Computed values

ordered Ga₀.₂₅Al₀.₇₅N in P1, no. 1, Cm ordering, 42% unlike pairs
functional: HSE06
remark: doubtful: it includes the strain energy of another functional's geometry
ΔE vs. Pm order: 0.611 meV atom⁻¹

LiBPbO₄ in I4̄, no. 82
functional: PBEsol
effective mass of electrons: 0.59 m₀

HfPtS₄ in P2/m, no. 10, biaxially strained by +1% in the (100) plane
functional: optB86b-vdW
average volume per atom: 21 Å³/atom

LiInSe2 in Pna21, -1% biaxial strain in the (010) plane
functional: WC
hole conductivity effective mass (directional harmonic mean): 0.477 m₀
E_strain: 0.801 meV atom⁻¹
average in-plane stress (σ_xx + σ_yy)/2 (tensile > 0): -0.483 GPa

WTaIrPt in Pmm2
functional: LAK
N(E) within ~0.2 eV of E_F: 0.618 states/eV per atom
average v_F: 4.327 10⁵ m/s

In₂GaNAs₂ in P3m1, no. 156
functional: r2SCAN
lowest q = 0 optical phonon frequency ν_opt (minus sign if imaginary): 28.31 1/cm

beta-indium(II) selenide
functional: PBE+D3
average volume per atom: 30 Å³/atom

CuNiO₂ in P4/mmm, no. 123
functional: MACE-MPA-0 (machine-learned potential)
average volume per atom: 9 Å³/atom

RbLuAsI in R3m, no. 160
functional: PBE+D3(BJ)
average volume per atom: 33 Å³/atom

SnSi3O8 in Pmm2, +2% uniaxial strain along [001]
functional: PET-MAD-S 1.6 (machine-learned potential)
E_strain: 5.426 meV atom⁻¹
applied uniaxial stress (σ > 0 for tension): 9.717 GPa

D023 hafnium trialuminide
functional: PBE
N(E) within ~0.2 eV of E_F: 0.292 states/eV per atom

Ba₂TiNbO₆ in P4/mmm, no. 123, with the lattice vectors of Sr₂TiNbO₆
functional: PW91
remark: doubtful: the k-mesh, or the interpolation on it, may be too coarse
N(E) within ~0.2 eV of E_F: 0.186 states/eV per atom

FeNiCdZn in Pmm2, no. 25
functional: PBE
cell parameter a: 2.754 Å
unit-cell edge length b: 4.373 Å
cell parameter along the c axis: 4.779 Å
density: 8.434 g/cm^3
mean nearest-neighbour (NN) spacing: 2.627 Å
minimum first-shell distance around Ni: 2.560 Å

Sr₃HfTi₂O₉ in P3̄m1, no. 164
functional: HSE06
calculated min. direct gap: 3.959 eV

MoP in P63/mmc, started as NiAs type
functional: revTPSS
remark: doubtful: it includes the strain energy of another functional's geometry
energy per atom referenced to the WC-type structure: 51.09 meV atom⁻¹

ordered KCd₀.₅Hg₀.₅Br₃ in P4/mmm, no. 123, at p = 4.5 GPa
functional: PBEsol
N(E) within ~0.2 eV of E_F: 0.049 states/eV per atom

Hf₂VNb₃N₆ in P3m1, no. 156
functional: MACE-MPA-0 (machine-learned potential)
remark: without LO-TO splitting
maximum zone-center phonon frequency (no LO-TO splitting): 513 1/cm

Ruddlesden-Popper Ba2PbO4 in I4/mmm
functional: CHGNet 0.3.0 (machine-learned potential)
average volume per atom: 18 Å³/atom
experiment: volume = 17.44 Å³/atom (diffraction)

Pb₂TiSnO₆ in Pmm2, no. 25
functional: SevenNet-0 (machine-learned potential)
average volume per atom: 14 Å³/atom

LiAgTe in P4/nmm, no. 129
functional: HSE06+D3(BJ)
calculated energy gap: 0.0 eV

ordered In₀.₅Ga₀.₅AlO₃ in Cm, no. 8
functional: PBE
hole conductivity effective mass (directional harmonic mean): 2.694 m₀

Ca₂WTeO₈ in I4̄, no. 82
functional: r2SCAN
cell parameter a: 5.263 Å
cell parameter along the c axis: 11.36 Å
density: 5.483 g/cm^3
mean nearest-neighbour (NN) spacing: 1.920 Å
minimum first-shell distance around O: 1.802 Å
longest O–X distance (X = first-shell neighbor): 1.829 Å

dhcp aluminium, at p = 1.5 GPa
functional: r2SCAN
ΔV/V_0: -1.564 %

Li₂ZnSnSe₄ in I4̄, no. 82, biaxially strained by +2% in the (001) plane
functional: PBE
perpendicular strain ε_⊥ along the (001) normal: -2.454 %